Calculated properties

| compound | symmetry | theory | result | experiment |
|---|---|---|---|---|
| SnP2S6 | R3 | optB86b-vdW | E_form -0.3 eV atom⁻¹ | - |
| bcc Fe | - | r2SCAN, Reuss's bound at 300 K | bulk modulus B 168 GPa | bulk modulus = 170 GPa (isothermal) |
| orthorhombic Th2S3 | No. 62 | vdW-DF3-opt2 | net magnetization 0.0 μB per atom | - |
| CrB-type YSi | - | DFT (r2SCAN) | E_coh 5.30 eV atom⁻¹ | - |
| EuGe2-type SrGe2 | - | vdW-DF-cx | unit cell dimension a 4.118 angstrom; c 5.076 angstrom | a = 4.104, c = 5.165 Å (experimental value quoted from Evers et al.) |
| cubic EuF2 | No. 225 | revPBE+D3 | local spin moment on Eu 6.77 μ_B | - |
| paraelectric CsH2PO4 | - | revPBE | unit cell dimension a 5.066 angstrom; b lattice parameter 6.669 angstrom; c 8.331 angstrom; angle β between lattice vectors a and c 109.27 deg | a = 7.907, b = 6.388, c = 4.888 Å (monoclinic, paraelectric room-temperature phase, 300 K, powder X-ray diffraction, on the paper's own axes) |
| zircon-type LuPO4 | No. 141 | revPBE+D3 | single-crystal elastic constant C33 361 GPa; single-crystal elastic constant C44 81.0 GPa; single-crystal elastic constant C66 20.4 GPa | C33 = 382 GPa (Brillouin scattering), C44 = 84.6 GPa (Brillouin scattering), C66 = 21.7 GPa (Brillouin scattering) |
| 2-MnP4 | No. 2 | vdW-DF3-opt2 | net magnetization 0.0 μB per atom | - |
| cubic ScF3 | - | r2SCAN0 | E_form -4.4 eV atom⁻¹ | formation enthalpy = -389.4 kcal/mol (298 K) |
| rhombohedral Be2SiO4 | No. 148 | r2SCANh | static dielectric constant 6 | static permittivity = 6.21 (phenakite) |
| c-Hf3N4 | - | LAK | V/N 11 Å³/atom | volume = 10.75 Å³/atom (diffraction) |